Simulation summary

| Crystal | Space group | System | Method | Remark | Result | observed |
|---|---|---|---|---|---|---|
| Li$_{2}$PbS$_{3}$ | Imm2, No. 44 | - | PBEsol | - | formation enthalpy -0.71 eV atom⁻¹ | - |
| SrHfN$_{2}$ | P4/nmm, No. 129 | - | LDA | - | calculated E$_{gap}$ 1.42 eV | - |
| Sn$_{2}$ZrS$_{4}$Se$_{2}$ | P3m1, No. 156 | - | MACE-MPA-0+D3(BJ) (machine-learned potential) | - | formation enthalpy -0.83 eV atom⁻¹ | - |
| CaPtSi$_{2}$ | P6$_{3}$/mmc, No. 194 | - | MACE-MPA-0 (machine-learned potential) | - | G$_{VRH}$ 33.25 GPa; E$_{VRH}$ 86.66 GPa; second-order elastic constant C$_{11}$ 185.2 GPa; second-order elastic constant C$_{12}$ 137.9 GPa; second-order elastic constant C$_{13}$ 23.62 GPa; second-order elastic constant C$_{33}$ 67.52 GPa | - |
| RbMgAgTe2 | I-4m2 | -1% uniaxial strain along [001] | LDA | - | energy relative to the unstrained structure 0.357 meV atom⁻¹; σ (uniaxial, tension positive) -0.369 GPa | - |
| CsSiH$_{2}$ | C2, No. 5 | - | r2SCAN+D4 | doubtful | m$_{h}$* (harmonic average over directions) 4.081 m0 | - |
| hexagonal perovskite barium nickelate | - | - | r2SCAN | - | lowest zone-centre optic mode frequency (negative when imaginary) 31.79 cm⁻¹; mean electronic dielectric constant ε$_{∞}$ 5.556; long-wavelength index of refraction (isotropic average) 2.357 | - |
| Y2CuPt | Fm-3m | - | HSE06 | - | formation enthalpy -0.84 eV atom⁻¹ | - |
| In$_{2}$GaAl$_{3}$Sb$_{6}$ | P$\bar{4}$m2, No. 115 | - | HSE06 | - | calculated lowest direct bandgap 1.180 eV | - |
| Ti$_{2}$Ru$_{6}$B | Fm$\bar{3}$m, No. 225 | - | r2SCAN | - | average DOS within approximately ±0.2 eV of the Fermi level 1.124 states/eV per atom | - |
| Y$_{2}$Ru$_{2}$Zn | Immm, No. 71 | - | PBEsol | - | volume per atom 19.3 Å³ per atom | - |
| Cs$_{2}$TaOBr$_{3}$Cl$_{2}$ | Fmm2, No. 42 | - | PBEsol | - | mean electronic dielectric constant ε$_{∞}$ 3.214; long-wavelength index of refraction (isotropic average) 1.793 | - |
| Ba$_{4}$Hf$_{3}$ZrO$_{12}$ | P4/mmm, No. 123 | - | r2SCAN | without LO-TO splitting | highest optical phonon frequency at Γ 734 cm⁻¹ | - |
| HfV$_{2}$N | P4/nmm, No. 129 | - | optB88-vdW | doubtful: it includes the strain energy of another functional's geometry | formation enthalpy -0.99 eV atom⁻¹ | - |
| thortveitite (Sc2Si2O7) | C2/m | - | HSE06 | - | calculated E$_{gap}$ 6.39 eV | - |
| Ba$_{4}$Zn$_{2}$Bi$_{3}$P | Cm, No. 8 | - | HSE06 | - | calculated E$_{gap}$ 0.78 eV | - |
| Si2CGe | P63mc | -0.75% biaxial strain in the (0001) plane | r2SCAN+D3(BJ) | - | average DOS within approximately ±0.2 eV of the Fermi level 0.160 states/eV per atom; energy relative to the unstrained structure 1.227 meV atom⁻¹; mean biaxial stress (tension positive) -1.741 GPa | - |
| IrRuGe$_{4}$ | P4/mmm, No. 123 | - | r2SCAN | - | average DOS within approximately ±0.2 eV of the Fermi level 0.662 states/eV per atom | - |
| LiIn$_{2}$BiI$_{6}$ | R3, No. 146 | - | HSE06 | - | formation enthalpy -0.74 eV atom⁻¹ | - |
| AuGaS$_{2}$ | I$\bar{4}$2d, No. 122 | - | optB88-vdW | without LO-TO splitting | highest optical phonon frequency at Γ 346 cm⁻¹ | - |
| Ta$_{6}$O | C2/m, No. 12 | -1.2% biaxial strain in the (001) plane | SevenNet-0 (machine-learned potential) | - | lowest zone-centre optic mode frequency (negative when imaginary) 37.77 cm⁻¹ | - |
| TiTa$_{2}$V$_{3}$N$_{6}$ | P3m1, No. 156 | - | HSE06 | - | formation enthalpy -1.27 eV atom⁻¹ | - |
| Pt$_{2}$B | P6$_{3}$/mmc, No. 194 | - | HSE06 | without LO-TO splitting | highest optical phonon frequency at Γ 538 cm⁻¹ | - |
| HfNb$_{2}$C$_{3}$ | P$\bar{3}$m1, No. 164 | - | SevenNet-l3i5 (machine-learned potential) | - | lowest zone-centre optic mode frequency (negative when imaginary) 109.6 cm⁻¹ | - |
| WPt$_{4}$Al$_{3}$ | P4/mmm, No. 123 | - | optB88-vdW | - | formation enthalpy -0.71 eV atom⁻¹ | - |
| ZrAl3-type Pd3In | I4/mmm | +2% biaxial strain in the (100) plane | OFR2 | - | calculated E$_{gap}$ 0.00 eV | - |
| HgSbAs | P3m1, No. 156 | - | r2SCAN+D4 | - | average DOS within approximately ±0.2 eV of the Fermi level 0.274 states/eV per atom; average band velocity magnitude at E$_{F}$ 8.523 10⁵ m/s | - |
| iron monosilicide (FeSi) | Pm$\bar{3}$m, No. 221 | - | r2SCAN | - | average DOS within approximately ±0.2 eV of the Fermi level 0.326 states/eV per atom; average band velocity magnitude at E$_{F}$ 1.711 10⁵ m/s; G$_{VRH}$ 130.7 GPa; E$_{VRH}$ 337.7 GPa; second-order elastic constant C$_{11}$ 495.3 GPa; second-order elastic constant C$_{12}$ 157.5 GPa | FeSi (P213): shear modulus = 116.5 GPa (ultrasonic interferometry with synchrotron X-rays), Young's modulus = 310 GPa |
| CsKOsO$_{4}$ | I$\bar{4}$, No. 82 | - | r2SCAN+D3(BJ) | - | electron effective mass 3.55 m0 | - |
| VTi$_{3}$C$_{4}$ | I4/mmm, No. 139 | - | HSE06 | - | second-order elastic constant C$_{33}$ 604.8 GPa; second-order elastic constant C$_{44}$ 217.2 GPa; Poisson's ratio (Hill) 0.195; polycrystalline longitudinal sound velocity 10.64 km s⁻¹; v$_{t}$ (polycrystal) 6.550 km s⁻¹; θ$_{D}$ from the mean sound velocity 1012 K | - |
| SnSiGe$_{2}$ | Pmm2, No. 25 | at 1.5 GPa | PBEsol | - | volume per atom 24.3 Å³ per atom | - |
| LiNbCu$_{4}$ | F$\bar{4}$3m, No. 216 | - | HSE06 | - | formation enthalpy 0.22 eV atom⁻¹ | - |